First-principles data

According to revPBE, the (100) surface plane of orthorhombic ordered Si0.5Ge0.5 (Iba2) (H-passivated thin film, t = 10.2 Å) (remark: doubtful: the gap is so narrow that the bands may be crossed or inverted) has a calculated Eg (direct) of 0.110 eV. According to DFT (PBE), the (100) surface plane of monoclinic ordered In0.4Ga0.6As (C2) (9.2 Å thick film) has a calculated Eg (direct) of 0.836 eV. As measured, In0.4Ga0.6As (alloy, F-43m) has a band gap of 0.9 eV (polycrystal, direct, n-type, extrapolated to 0 K, optical absorption). According to HSE06@PBE, SnSSe (C2/m) has a calculated Eg (direct) of 1.717 eV. At the WC level, body-centered tetragonal zinc monoxide shows a calculated Eg (direct) of 0.693 eV. When ZnO (wurtzite, P63mc) is measured, the band gap is 3.2 eV. According to HSE06@PBE, the (110) surface of LiF (Fm-3m) (10.1 Å film) has a calculated Eg (direct) of 8.041 eV. Experimentally, bulk LiF (Fm-3m) has a band gap of 13.7 eV (single crystal, optical absorption). At the HSE06@PBE level, a (100) slab of zirconium(IV) oxide (~9 Å thick, outermost Zr replaced by Hf) shows a calculated Eg (direct) of 5.072 eV. At the DFT (PBEsol) level, the (010) surface of beta-Ga2Se3 (Cc) (17.5 Å film) shows a calculated Eg (direct) of 1.261 eV. In experiments on bulk Ga2Se3 (β, Cc), the band gap is 1.98 eV (300 K, electrical). According to DFT (PBEsol), the (11-20) surface of InGa2AsSb2 (P3m1) (4.3 Å film) has a calculated Eg (direct) of 1.385 eV. At the HSE06 hybrid DFT level, the (10-10) surface of wurtzite InP (P63mc) (10.8 Å film) shows a calculated Eg (direct) of 1.798 eV. Experiment gives InP (P63mc) a band gap of 1.42 eV (nanostructure, 300 K, photoluminescence). At the HSE03 level, the (101) surface plane of tetragonal ordered Mg2Si0.5Ge0.5 (P4/mmm) (14.5 Å thick film) shows a calculated Eg (direct) of 0.680 eV. According to HSE06@PBE, the (0001) surface of β-Ge3N4 (P63/m) (7.8 Å film) has a calculated Eg (direct) of 1.857 eV. At the PBE+D3(BJ) level, the (11-20) surface plane of trigonal CaCd2As2 (P-3m1) (8.9 Å thick film) shows a calculated Eg (direct) of 0.386 eV. According to DFT (PBE), the (110) surface plane of zinc-blende indium monoantimonide (4.7 Å thick film) has a calculated Eg (direct) of 1.321 eV. Experiment gives bulk InSb (sphalerite, F-43m) a band gap of 0.18 eV (at Γ). According to SCC-DFTB+LJ (tight binding), cubic diamond (carbon) has a calculated Eg (direct) of 6.794 eV. As measured, it has a smallest direct gap of 7.3 eV (ultraviolet reflectance with Kramers-Kronig analysis). At the rev-vdW-DF2 level, B1 indium mononitride (remark: doubtful: the gap is so narrow that the bands may be crossed or inverted) shows a calculated Eg (direct) of 0.889 eV. In experiments on InN (P63mc), the band gap is 0.7 eV (photoluminescence). At the HSE06@PBE level, an ultrathin sheet of monoclinic ordered WSe1.5Te0.5 (C2/m) (1L) shows a calculated Eg (direct) of 1.996 eV. According to HSE06@PBE, trigonal HfSiC2 (P3m1) has a calculated Eg (direct) of 2.133 eV. At the HSE06 hybrid DFT level, the (11-20) surface plane of rhombohedral zinc germanium dinitride (R3m) (9.7 Å thick film) shows a calculated Eg (direct) of 1.219 eV. In the lab, bulk ZnGeN2 (Pna21) shows a band gap of 3.4 eV (photoluminescence). At the HSE06@PBE level, a sheet of Ga2TeSe (P-3m1) (2 layers) shows a calculated Eg (direct) of 1.747 eV. Experimentally, GaTe0.5Se0.5 (alloy, monoclinic, C2/m) has a band gap of 1.8 eV (nanostructure, photoluminescence). According to HSE06 hybrid DFT, the (010) surface plane of orthorhombic titanium(IV) oxide (Pnma) (3.8 Å thick film) has a calculated Eg (direct) of 5.188 eV. Experimentally, bulk TiO2 (anatase, I41/amd) has a smallest direct gap of 3.5 eV. At the PBE+D3(BJ) level, the (11-20) surface of InGa2PSb2 (P3m1) (6.5 Å film) shows a calculated Eg (direct) of 0.556 eV. At the DFT-LDA level, an ultrathin sheet of orthorhombic ordered SnS0.5Se0.5 (Amm2) (N = 2 layers) (remark: doubtful) shows a calculated Eg (direct) of 0.776 eV. At the DFT (PBEsol) level, the (001) surface plane of tetragonal cadmium monoxide (P42/mnm) (3.6 Å thick film) shows a calculated Eg (direct) of 1.386 eV. Measurements on bulk CdO (cubic, Fm-3m) find a smallest direct gap of 2.27 eV. According to HSE06 hybrid DFT, an ultrathin sheet of hexagonal boron nitride (P-6m2) (1L) has a calculated Eg (direct) of 6.102 eV. In the lab, BN (hexagonal layered, P63/mmc) shows a smallest direct gap of 6.36 eV (film, 300 K, photocurrent excitation spectroscopy).